Calculated properties

We ran r²SCAN on CaIrGaAl (#160) and found that its lattice parameter a is 4.290 angstrom, its cell length c is 15.73 angstrom, its mass density is 6.535 g cm⁻³ and its average distance from each atom to its closest neighbor is 2.632 angstrom.
We ran r²SCAN on Mg2NiCu (Fm-3m) and found that its lattice parameter a is 6.128 angstrom, its mass density is 4.932 g cm⁻³ and its average distance from each atom to its closest neighbor is 2.653 angstrom.
We ran r²SCAN on CaPtGe (#44) (at 1.5 GPa) and found that its lattice parameter a is 4.322 angstrom, its b lattice parameter is 7.260 angstrom, its cell length c is 7.445 angstrom, its mass density is 8.751 g cm⁻³, its average distance from each atom to its closest neighbor is 2.685 angstrom and its shortest Pt nearest-neighbour distance is 2.520 angstrom.
When Pt2Te2ClF3 (P1) is calculated with rVV10, the lattice parameter a is 3.929 angstrom, the b lattice parameter is 6.565 angstrom, the cell length c is 6.737 angstrom, the mass density is 7.411 g cm⁻³ and the average distance from each atom to its closest neighbor is 2.186 angstrom.
When HfZnGa2 (C2/m) is calculated with r²SCAN, the lattice parameter a is 5.710 angstrom, the b lattice parameter is 5.702 angstrom, the cell length c is 3.968 angstrom, the mass density is 9.852 g cm⁻³, the average distance from each atom to its closest neighbor is 2.824 angstrom and the Zn–neighbour distance averaged over the 12 closest atoms is 2.838 angstrom.
When HfZrO₄ (#119) (+1.5% biaxial strain in the (001) plane) is calculated with r²SCAN, the lattice parameter a is 4.056 angstrom, the cell length c is 10.41 angstrom, the mass density is 6.473 g cm⁻³, the average distance from each atom to its closest neighbor is 2.084 angstrom, the shortest O nearest-neighbour distance is 2.078 angstrom and the distance from O to its farthest first-shell neighbor is 2.147 angstrom.
We ran HSE06 on NaIrSe₂ (#166) and found that its lattice parameter a is 3.793 angstrom, its cell length c is 19.74 angstrom, its mass density is 7.557 g cm⁻³, its average distance from each atom to its closest neighbor is 2.635 angstrom and its Se–neighbour distance averaged over the 3 closest atoms is 2.510 angstrom.
We ran r²SCAN+D3(BJ) on TeSe₃O₈ (#40) (-3% uniaxial strain along [010]) and found that its lattice parameter a is 5.139 angstrom, its b lattice parameter is 11.53 angstrom, its cell length c is 12.01 angstrom, its mass density is 4.600 g cm⁻³, its average distance from each atom to its closest neighbor is 1.718 angstrom and its shortest Se nearest-neighbour distance is 1.637 angstrom.
We ran r²SCAN on La₂Ru₂Zn (#71) and found that its lattice parameter a is 4.232 angstrom, its b lattice parameter is 5.982 angstrom, its cell length c is 8.444 angstrom, its mass density is 8.471 g cm⁻³ and its average distance from each atom to its closest neighbor is 2.735 angstrom.
We ran r²SCAN on HfTi₂AlB (#123) and found that its lattice parameter a is 4.289 angstrom, its cell length c is 4.492 angstrom, its mass density is 6.270 g cm⁻³ and its average distance from each atom to its closest neighbor is 2.342 angstrom.
We ran r²SCAN on Sr2ZrTiO6 (Pm) and found that its lattice parameter a is 5.905 angstrom, its b lattice parameter is 3.880 angstrom, its cell length c is 8.186 angstrom, its mass density is 3.894 g cm⁻³, its average distance from each atom to its closest neighbor is 2.006 angstrom and its β (conventional cell) is 111.1 deg.
When NaLi₂Sb (#225) is calculated with r²SCAN, the lattice parameter a is 6.802 angstrom, the mass density is 3.348 g cm⁻³ and the average distance from each atom to its closest neighbor is 2.945 angstrom.
When KSnF₃ (#11) is calculated with r²SCAN, the lattice parameter a is 4.311 angstrom, the b lattice parameter is 5.903 angstrom, the mass density is 3.622 g cm⁻³, the average distance from each atom to its closest neighbor is 2.198 angstrom, the β (conventional cell) is 90.21 deg and the Sn–neighbour distance averaged over the 4 closest atoms is 2.130 angstrom.
In experiments on LaNiSb (P63/mmc), a = 4.406, c = 8.396 Å (X-ray powder diffraction). When LaNiSb (#194) is calculated with r²SCAN, the lattice parameter a is 4.398 angstrom, the cell length c is 8.535 angstrom, the mass density is 7.420 g cm⁻³ and the average distance from each atom to its closest neighbor is 2.798 angstrom.
When Mg₃Zn₂ (#71) is calculated with r²SCAN, the lattice parameter a is 4.456 angstrom, the b lattice parameter is 5.445 angstrom, the cell length c is 7.864 angstrom, the mass density is 3.545 g cm⁻³, the average distance from each atom to its closest neighbor is 2.653 angstrom and the Zn–neighbour distance averaged over the 10 closest atoms is 2.834 angstrom.
When Ge₅Si₃ (#8) is calculated with r²SCAN, the lattice parameter a is 13.07 angstrom, the b lattice parameter is 3.947 angstrom, the cell length c is 6.825 angstrom, the mass density is 4.285 g cm⁻³, the average distance from each atom to its closest neighbor is 2.404 angstrom and the β (conventional cell) is 100.1 deg.
In the lab, unstrained SnO (tetragonal, P4/nmm) shows a density of 6.446 g/cm³. We ran r²SCAN+rVV10 on SnO (#31) (+1% biaxial strain in the (001) plane) and found that its lattice parameter a is 3.336 angstrom, its b lattice parameter is 5.815 angstrom, its mass density is 5.854 g cm⁻³, its average distance from each atom to its closest neighbor is 2.118 angstrom, its shortest O nearest-neighbour distance is 2.118 angstrom and its distance from O to its farthest first-shell neighbor is 2.133 angstrom.
We ran r²SCAN on Mg₂In₃GaO₈ (#166) (-2.4% biaxial strain in the (11-20) plane) and found that its lattice parameter a is 6.174 angstrom, its cell length c is 14.75 angstrom, its mass density is 5.914 g cm⁻³, its average distance from each atom to its closest neighbor is 2.021 angstrom, its shortest O nearest-neighbour distance is 1.933 angstrom and its distance from O to its farthest first-shell neighbor is 2.172 angstrom.
We ran r²SCAN+D3(BJ) on AlSe₂ (#2) and found that its lattice parameter a is 3.832 angstrom, its cell length c is 7.724 angstrom, its mass density is 3.950 g cm⁻³, its average distance from each atom to its closest neighbor is 2.359 angstrom and its Al–neighbour distance averaged over the 4 closest atoms is 2.416 angstrom.
When LaBiO₂Se (#107) is calculated with r²SCAN, the lattice parameter a is 3.961 angstrom, the cell length c is 12.47 angstrom, the mass density is 7.788 g cm⁻³, the average distance from each atom to its closest neighbor is 2.497 angstrom and the La–neighbour distance averaged over the 4 closest atoms is 2.424 angstrom.
We ran r²SCAN on AlB5N6 (P3m1) (+1.5% biaxial strain in the (0001) plane) and found that its lattice parameter a is 2.684 angstrom, its cell length c is 13.11 angstrom, its mass density is 3.350 g cm⁻³, its average distance from each atom to its closest neighbor is 1.576 angstrom, its shortest N nearest-neighbour distance is 1.528 angstrom and its distance from N to its farthest first-shell neighbor is 1.640 angstrom.
We ran PBEsol on MgZnO₂ (#160) and found that its lattice parameter a is 3.229 angstrom, its cell length c is 31.50 angstrom, its mass density is 4.264 g cm⁻³, its average distance from each atom to its closest neighbor is 1.971 angstrom, its shortest Zn nearest-neighbour distance is 1.969 angstrom and its distance from Zn to its farthest first-shell neighbor is 1.980 angstrom.
We ran r²SCAN on IrZn₂Ge (#194) and found that its lattice parameter a is 4.155 angstrom, its cell length c is 8.249 angstrom, its mass density is 10.65 g cm⁻³ and its average distance from each atom to its closest neighbor is 2.519 angstrom.
When Ca₂FeCo₃Si₂P₂ (#5) (-2.4% biaxial strain in the (001) plane) is calculated with r²SCAN, the lattice parameter a is 5.266 angstrom, the b lattice parameter is 9.562 angstrom, the cell length c is 5.454 angstrom, the mass density is 5.212 g cm⁻³, the average distance from each atom to its closest neighbor is 2.337 angstrom and the shortest Fe nearest-neighbour distance is 2.175 angstrom.
As measured, MgSiO3 (Pnma) has a = 4.929 Å (single crystal, single-crystal XRD, on the paper's own axes) and a density of 4.1 g/cm³ (bridgmanite, GdFeO3-type perovskite). We ran r²SCAN on bridgmanite (MgSiO3) (Pnma) and found that its lattice parameter a is 4.933 angstrom, its b lattice parameter is 6.899 angstrom, its cell length c is 4.774 angstrom, its mass density is 4.104 g cm⁻³ and its average distance from each atom to its closest neighbor is 1.834 angstrom.
We ran HSE06 on Sr₂FeTaO₆ (#225) (remark: not the ground state) and found that its lattice parameter a is 7.946 angstrom, its mass density is 6.727 g cm⁻³ and its average distance from each atom to its closest neighbor is 2.142 angstrom.
We ran r²SCAN+rVV10 on SnGe₃S₄ (#6) and found that its lattice parameter a is 4.431 angstrom, its b lattice parameter is 3.694 angstrom, its cell length c is 10.70 angstrom, its mass density is 4.406 g cm⁻³, its average distance from each atom to its closest neighbor is 2.451 angstrom and its β (conventional cell) is 90.04 deg.
In experiments on unstrained AgAlSe2 (chalcopyrite, I-42d), a = 5.968, c = 10.77 Å (298 K) and the density is 5.07 g/cm³ (X-ray). When chalcopyrite AgAlSe₂ (#122) (+1% uniaxial strain along [001]) is calculated with r²SCAN, the lattice parameter a is 5.979 angstrom, the cell length c is 11.04 angstrom, the mass density is 4.928 g cm⁻³, the average distance from each atom to its closest neighbor is 2.465 angstrom, the shortest Ag nearest-neighbour distance is 2.663 angstrom and the distance from Ag to its farthest first-shell neighbor is 2.663 angstrom.
We ran PBEsol on MgAg₂SiSe₄ (#31) and found that its lattice parameter a is 7.995 angstrom, its b lattice parameter is 7.199 angstrom, its cell length c is 6.793 angstrom, its mass density is 4.961 g cm⁻³, its average distance from each atom to its closest neighbor is 2.392 angstrom and its average Se nearest-neighbor distance is 2.292 angstrom.
When Pt7Ni2 (P-31m) (+0.8% biaxial strain in the (11-20) plane) is calculated with r²SCAN, the lattice parameter a is 4.785 angstrom, the cell length c is 6.714 angstrom, the mass density is 18.64 g cm⁻³, the average distance from each atom to its closest neighbor is 2.675 angstrom, the shortest Ni nearest-neighbour distance is 2.671 angstrom and the distance from Ni to its farthest first-shell neighbor is 2.778 angstrom.
We ran r²SCAN on Cs₂PbBrI₃ (#71) (+1.6% biaxial strain in the (001) plane) and found that its lattice parameter a is 6.029 angstrom, its b lattice parameter is 6.359 angstrom, its cell length c is 19.34 angstrom, its mass density is 4.182 g cm⁻³, its average distance from each atom to its closest neighbor is 3.325 angstrom and its shortest Br nearest-neighbour distance is 3.014 angstrom.
When FeS2 (Pnnm) is measured, a = 4.447, b = 5.429, c = 3.385 Å (marcasite, single crystal, 160 K, Pnnm setting, single-crystal X-ray diffraction, on the paper's own axes) and the density is 4.89 g/cm³ (marcasite, specific gravity). We ran r²SCAN on marcasite FeS2 (Pnnm) and found that its lattice parameter a is 4.428 angstrom, its b lattice parameter is 5.401 angstrom, its cell length c is 3.380 angstrom, its mass density is 4.928 g cm⁻³, its average distance from each atom to its closest neighbor is 2.213 angstrom and its shortest S nearest-neighbour distance is 2.205 angstrom.